LC-ωPBE predicts that SrV2PdSe8 (space group P-3, No. 147) has a calculated lowest direct bandgap of 4.953 eV.

HSE06 predicts that defect chalcopyrite CdIn2Te4 (pressurized to 1 GPa) has a calculated lowest direct bandgap of 1.669 eV. Experimentally, CdIn2Te4 (I-4) at ambient pressure has a smallest direct gap of 1.25 eV.

HSE06 gives CdHg3Te4 (space group I-42m, No. 121) (pressurized to 2 GPa) a calculated lowest direct bandgap of 0.426 eV.

MVS gives KTl2InBr4 (space group P2/m, No. 10) a calculated lowest direct bandgap of 1.984 eV.

HSE06 gives SiGe (space group Imm2, No. 44) (under biaxial strain of -0.8% in the (001) plane) a calculated lowest direct bandgap of 1.006 eV, an E(ε) − E(0) of 1.677 meV atom⁻¹ and an average in-plane stress (tensile positive) of -1.357 GPa.

HSE06+D3(BJ) gives C2H3AgClN (space group P2_1/m, No. 11) (pressurized to 3 GPa) a calculated lowest direct bandgap of 4.268 eV.

PBEsol gives InGa2P3 (space group I-4m2, No. 119) (pressurized to 4 GPa) a calculated lowest direct bandgap of 1.348 eV.

SCAN0 gives tetragonal SrWO4 a calculated lowest direct bandgap of 7.111 eV.

evGW0@PBEsol predicts that Li3AlGa2O6 (space group P-31m) has a calculated lowest direct bandgap of 7.316 eV.

AM05 predicts that Pb3ZnSTe2Se (space group Pm, No. 6) (uniaxial strain ε = +2.4% along [001]) has a calculated lowest direct bandgap of 0.837 eV.

evGW0@r²SCAN predicts that WMoSe4 (space group R3m, No. 160) has a calculated lowest direct bandgap of 1.996 eV. When WMoSe4 (alloy, P63/mmc) is measured, the smallest direct gap is 1.56 eV (optical absorption at room temperature).

GW (G₀W₀@r²SCAN) predicts that ZnReO3 (space group R-3) (on the lattice of ZnMnO3) has a calculated lowest direct bandgap of 0.477 eV.

GW (G₀W₀@r²SCAN) predicts that Li3BrICl (space group Cc, No. 9) has a calculated lowest direct bandgap of 7.015 eV.

r²SCAN0 predicts that PbZn3S3Te (space group P3m1, No. 156) (with the lattice vectors of HgZn3S3Te) has a calculated lowest direct bandgap of 2.687 eV.

HSE06 gives K4H2ClBr (space group P2/m, No. 10) (under biaxial strain of +1.5% in the (001) plane) a calculated lowest direct bandgap of 4.683 eV, an E(ε) − E(0) of 1.040 meV atom⁻¹ and an average in-plane stress (tensile positive) of 0.375 GPa.

GW (G₀W₀@r²SCAN) gives Ge2SSe3 (space group Cm, No. 8) a calculated lowest direct bandgap of 2.914 eV.

DD-RSH-CAM gives SnSiO4 (space group I-4, No. 82) (uniaxial strain ε = -3.6% along [100]) a calculated lowest direct bandgap of 8.335 eV.

HSE06 predicts that Sc2In3Ga3N8 (space group P3m1, No. 156) has a calculated lowest direct bandgap of 1.619 eV.

HSE06 gives AgIn2PS2 (space group I-4m2, No. 119) (with the lattice vectors of AgIn2AsS2) a calculated lowest direct bandgap of 1.115 eV.

HSE12+SOC gives SrCa5S6 (space group C2/m, No. 12) a calculated lowest direct bandgap of 4.377 eV and a hole effective mass (harmonic mean over directions) of 0.513 mₑ.

HSE06 predicts that SnSe2O6 (space group P21/c) has a calculated lowest direct bandgap of 5.255 eV.

HSE06 gives SrS2 (space group C2/c, No. 15) a calculated lowest direct bandgap of 2.548 eV.

DD-r²SCANH predicts that Cs4SeTe (space group P4/mmm, No. 123) has a calculated lowest direct bandgap of 3.501 eV.

r²SCAN+SOC gives GaAl3AsP3 (space group P3m1, No. 156) a calculated lowest direct bandgap of 1.913 eV.

optB86b-vdW predicts that Y2S2Se (space group Immm, No. 71) has a calculated lowest direct bandgap of 2.196 eV.

PBEsol gives HfN2O6F2 (space group P-3m1, No. 164) a calculated lowest direct bandgap of 3.094 eV.

GLLB-SC predicts that KYS2 (space group R3m, No. 160) has a calculated lowest direct bandgap of 5.255 eV.

PBEsol predicts that Ba2Cu3AgO4 (space group C2/m, No. 12) (pressurized to 4.5 GPa) has a calculated lowest direct bandgap of 1.506 eV.

r²SCAN+rVV10 gives ScInN2 (space group I4_1/amd, No. 141) a calculated lowest direct bandgap of 2.136 eV.

M06-2X predicts that AlBP2 (space group Pmc2_1, No. 26) has a calculated lowest direct bandgap of 3.560 eV.

HSE12s gives SbInSe3 (space group R3c, No. 161) a calculated lowest direct bandgap of 1.489 eV. In the lab, SbInSe3 (Pnma) shows a band gap of 0.92 eV (optical measurement).

HSE06 predicts that chalcopyrite CuAlS2 (space group I-42d, No. 122) (uniaxial ε_[001] = +3%, ε⊥ = 0) has a calculated lowest direct bandgap of 3.021 eV. When unstrained CuAlS2 (chalcopyrite, I-42d) is measured, the band gap is 3.5 eV (direct).